DFT results

compound; symmetry; system; method; remark; calculated band gap [eV]; experiment
KMgSb; #129; -; HSE06; -; 1.87; -
AgAlS2; P3m1; -; HSE06; -; 2.85; AgAlS2 (chalcopyrite, I-42d): band gap 3.13 eV
Se4SrY2; #62; -; evGW0; -; 3.06; -
spinel Y2CdSe4; Fd-3m; -; G0W0 with spin-orbit coupling; -; 1.89; -
Ga3MgY; #119; -; r²SCAN; -; 0.00; -
Hf4N4Zr; #87; -; r²SCAN; -; 0.00; -
Ba2MgO6Te; #225; start: r²SCAN; GW (G0W0 from r2SCAN); -; 4.92; -
Al2O6W; #136; -; HSE06; -; 3.14; -
Ca2NdO6Ta; #7; -; HSE06; 4f levels left out; 6.02; -
AsInTe3; #160; -; HSE06; without spin-orbit coupling; 0.16; -
MgHgGe2P4; I-4; -; evGW0; -; 1.94; -
ludwigite-type AlBNi2O5; -; -; r2SCAN+U; -; 3.57; -
Co3(C2O4)(SeO3)2; C2/m; -; HSE06; -; 3.31; -
BCrO4Sr; #62; -; r2SCAN+U; -; 2.23; -
MoO6Sr2Zn; #14; -; HSE06; -; 3.66; MoO6Sr2Zn (I4/m): band gap 2.7 eV (powder, diffuse reflectance)
Fe2Pt5; #15; -; r²SCAN; -; 0.00; -
lithium hexatitanate; #12; -; r2SCANh; -; 4.35; band gap 3.52 eV (powder)
Ir2Si; Pnma; -; r²SCAN; -; 0.00; -
AgZnInTe3; I-42d; -; r²SCAN; -; 0.80; -
kesterite Ag2GeS4Zn; #82; -; HSE06; -; 2.19; Ag2GeS4Zn (phase not stated): band gap 2.5 eV (powder)
MgHgSn2P4; I-4; -; r2SCAN+rVV10; -; 0.98; -
SrZn; #63; -; r²SCAN; -; 0.00; -
AsSe4Tl3; #62; -; HSE06; -; 1.55; -
monoclinic hafnium(IV) oxide; -; -; HSE06; -; 5.69; band gap 6.0 eV (monoclinic, approximate)